Compound & Space group & Theory & Result & measured \\
\hline
MnMoTeO$_{6}$ & P2$_{1}$2$_{1}$2 & r2SCAN+U+rVV10 & area-normalized exfoliation energy 33.9 meV/Å²; E$_{exf}$ (no vdW term) 15.3 meV/Å² & - \\
Bi$_{23}$CuAl$_{8}$O$_{48}$ & P1 & r2SCANh & V/N 15.3 Å^3/atom & - \\
WTeSe & Pnnm & r2SCAN+rVV10 & mass per unit volume 9.30 g/cm^3; energy above the convex hull of competing phases 29 meV/atom; E$_{coh}$ per atom 4.87 eV per atom & - \\
Na$_{4}$Mg$_{4}$CoBi$_{3}$ & C2/m & r2SCAN & V/N 27.8 Å^3/atom & - \\
Ag$_{4}$Zn$_{4}$Sn$_{3}$O$_{12}$ & R3m & HSE06 & calculated band gap E$_{g}$ 1.78 eV & - \\
CdTiO$_{3}$ & Pna2$_{1}$ & r2SCAN & rigidity modulus 81 GPa; Young modulus 209 GPa & CdTiO3 (perovskite, Pnma): shear modulus = 98 GPa (isotropic aggregate value) \\
CrCo$_{3}$ & P6$_{3}$/mmc & OFR2 & V/N 10.3 Å^3/atom & - \\
PbZrO3 & R-3 & r2SCAN & V/N 17.5 Å^3/atom & PbZrO3 (Pbam): volume = 14.27 Å³/atom (100 K, diffraction) \\
Tl$_{4}$Nb$_{4}$O$_{13}$ & F$\bar{4}$3m & r2SCAN & highest magnetic moment on any atom 0.57 μB; saturation magnetization 0.08 T; absolute spin polarisation at the Fermi level 8 % & - \\
TiVC$_{2}$ & Fd$\bar{3}$m & r2SCAN & E$_{f}$ -0.77 eV per atom & - \\
CuAlS2 & P-4m2 & HSE06 & calculated smallest valence-to-conduction band separation at the same k-point 2.80 eV & CuAlS2 (I-42d): band gap = 3.49 eV (300 K, optical) \\
CrTa$_{2}$Re$_{2}$O$_{15}$ & P$\bar{1}$ & r2SCAN+rVV10 & E$_{f}$ -2.15 eV per atom & - \\